With DFT (r2SCAN), we obtain for triclinic ordered TlInBr0.5Cl2.5 in P1 (remark: doubtful) an electron effective mass of 0.47 electron masses.
With DFT (PBEsol), we obtain for AlNbO4 in I41md a hole mass (harmonic mean over directions) of 1.772 m_e, a shear modulus (Hill average) of 110.7 GPa, a Young's modulus (Hill average) of 284.6 GPa, an energy relative to the C2/m structure of 59.73 meV/atom and a Poisson's ratio (Hill average) of 0.285.
Calculations on zinc-blende MgSe in F-43m with DFT (PBEsol) yield a shear modulus (Hill average) of 15.10 GPa, a Young's modulus (Hill average) of 41.02 GPa, an elastic constant C11 of 59.24 GPa, an elastic constant C12 of 42.57 GPa and an elastic constant C44 of 22.47 GPa.
With DFT (LDA), we obtain for rhombohedral In5N3Sb2 in R-3m (remark: doubtful: it includes the strain energy of another functional's geometry) a formation energy of 0.1 eV per atom.
With r²SCAN+rVV10, we obtain for rhombohedral Ag2PdSn4 in R-3m (constrained to the PdCu2Sn4 lattice) a density of states within about 0.2 eV of the Fermi level of 0.342 states/eV per atom.
Calculations on tetragonal CdSe4Sn3 in P4/mmm with DFT (LDA) yield a volume of 25 Å³ per atom.
Calculations on Fe5Ni in P4/mmm with optB88-vdW (remark: not the ground state) yield a density of states within about 0.2 eV of the Fermi level of 0.902 states/eV per atom, a spin polarisation near the Fermi level of -20.44 % and a largest spin moment on one atom of 2.421 μB.
Calculations on Mg2HfZr7Zn2 in I4mm (+3% uniaxial strain along [001]) with rVV10 yield a density of states within about 0.4 eV of the Fermi level of 0.987 states/eV per atom, an energy relative to the unstrained cell of 2.537 meV/atom and a uniaxial stress, positive in tension of 1.106 GPa.
Calculations on rhombohedral S6Sn2Zr in R-3 with rVV10 yield a lowest optical phonon at the zone centre (negative if imaginary) of -44.21 cm⁻¹.
Calculations on rhombohedral indium monotelluride in R3m ((0001) biaxial strain, ε_∥ = -4.5%, ε_⊥ = 0) with HSE06+D3(BJ) yield a calculated band gap of 0.8 eV. In experiments on unstrained InTe (I4/mcm), the band gap is 0.22 eV (polycrystal, optical absorption).
Calculations on hexagonal BiFTe in P6_3mc with PBEsol+SOC yield a formation energy of -1.1 eV per atom.
With mBEEF, we obtain for MgSbS2Cl in C2/m a hole mass (harmonic mean over directions) of 2.145 m_e.
Calculations on tetragonal ordered HgS0.25Se0.25Te0.5 in I-42m (+2.4% strain applied along the [110] axis) with DFT (r2SCAN) yield a lowest optical phonon at the zone centre (negative if imaginary) of 12.02 cm⁻¹.
Calculations on CaGe2O5 in P-1 (-1% biaxial strain in the (100) plane) with DFT (PBEsol) yield a calculated band gap of 2.8 eV.
With PET-OMat-S+D3(BJ) (machine-learned potential), we obtain for Ga2Al3As5 in R3m a bulk modulus of 70 GPa.
With DFT (PBEsol), we obtain for tetragonal Ba5Bi2O2 in P4/mmm a volume of 33 Å³ per atom.
Calculations on CoPdSi in P4/nmm with HSE12s yield a calculated band gap of 0.0 eV.
With optB86b-vdW, we obtain for TiNbSi2 in Pmc21 a density of states within about 0.2 eV of the Fermi level of 0.571 states/eV per atom.
Calculations on orthorhombic ordered Cs0.5Rb0.5CN in Pmm2 with hybrid DFT (HSE06) (remark: doubtful: the cell and its end members may not have kept one structure) yield an energy of mixing from RbCN and CsCN in the Pmmn structure of 8.508 meV/atom.
Calculations on D019 Co3W ((0001) in-plane biaxial strain of -3%) with LDA (VWN) yield a magnetic moment of 0.0 μB per atom.
Calculations on CuGeF6 in P-1 (-1% biaxial strain in the (001) plane) with PBEsol+DMFT yield a largest lasting moment of a d shell in the paramagnet of 0.972 μB and a largest instantaneous moment of a d shell of 0.988 μB.
With PET-OMAD-S (machine-learned potential), we obtain for rock-salt scandium phosphide in Fm-3m a Poisson's ratio (Hill average) of 0.256, a longitudinal speed of sound in a polycrystal of 7.161 km/s, a transverse speed of sound in a polycrystal of 4.102 km/s and an elastic Debye temperature of 517.2 K.
With rVV10, we obtain for monoclinic PtS4Se2SnZr in Cm (remark: doubtful: the gap is so narrow that the bands may be inverted) a hole mass (harmonic mean over directions) of 0.437 m_e.
With GW (G₀W₀@PBE), we obtain for cubic ReV in Pm-3m a density of states within about 0.2 eV of the Fermi level of 0.378 states/eV per atom and a mean Fermi velocity of 4.550 10⁵ m/s.